According to PET-OMat-S (machine-learned potential), Fe₅Ni₃ [C2, monoclinic] has a V/N of 11 Å^3/atom.

According to PW91, Mn₆PtAl₂ [P-62m, hexagonal] (at 15 gigapascals) (remark: doubtful) has a density of states N(E) averaged over approximately EF ± 0.2 eV of 1.088 states/eV per atom.

According to GGA-PBE, bcc Pt has a total DOS at the Fermi energy of 1.037 states/eV per atom and a mean Fermi velocity ⟨vF⟩ of 6.579 10⁵ m/s.

At the GGA-PBEsol level, BaAl₂HfO₆ [I-42m, tetragonal] shows a ρ of 7.235 g/cm^3, a mean nearest-neighbour (NN) spacing of 2.016 angstrom, a lattice parameter a of 5.310 angstrom, a cell length c of 7.581 angstrom and a ⟨dNN⟩ (Ba site, 20-fold coordination) of 2.928 angstrom.

At the LDA level, K₂TaVO₆ [Amm2, orthorhombic] (remark: doubtful: it includes the strain energy of another functional's geometry) shows a ΔHf of -2.9 eV per atom.

According to GGA-PBEsol, AuCu3-type ThSn₃ [Pm-3m, cubic] has an isotropic shear modulus μ (Hill approximation) of 35.35 GPa, a Hill-averaged Young's modulus of 92.18 GPa, a C11 of 108.9 GPa, a C12 of 62.96 GPa, a C44 of 47.21 GPa and a Poisson's ratio from the Hill-averaged bulk and shear moduli of 0.304.

At the GGA-PBEsol level, TiWCu₂ [P4mm, tetragonal] shows a density of states N(E) averaged over approximately EF ± 0.2 eV of 1.089 states/eV per atom and a mean Fermi velocity ⟨vF⟩ of 2.276 10⁵ m/s.

According to PBE+D3(BJ), AlB₃N₄ [Pmm2, orthorhombic] (at 1.5 gigapascals) has a V/N of 10 Å^3/atom.

At the GGA-PBEsol level, In₂Ga₄P₅As [Cm, monoclinic] (under uniaxial strain of -3.6% in the [100] direction) shows a lattice parameter a of 19.87 angstrom, a lattice parameter b of 4.005 angstrom, a cell length c of 6.567 angstrom, a ρ of 4.691 g/cm^3, a mean nearest-neighbour (NN) spacing of 2.376 angstrom and a min. Ga–1NN distance of 2.299 angstrom.

According to HSE06@PBE, HInO₂ [Pnnm, orthorhombic] (keeping the HGaO₂ lattice) has a calculated direct band gap of 5.236 eV. In experiments on HInO2 (Pmn21), the optical gap is 3.7 eV (at an unstated temperature, by diffuse reflectance, on a powder).

At the MS2 level, AgTe [F-43m, cubic] shows a V/N of 30 Å^3/atom. In experiments on AgTe (Pnma), the volume is 25.74 Å³/atom (diffraction).

According to r2SCAN+SOC, LaGaGe [I41md] has a V/N of 23 Å^3/atom.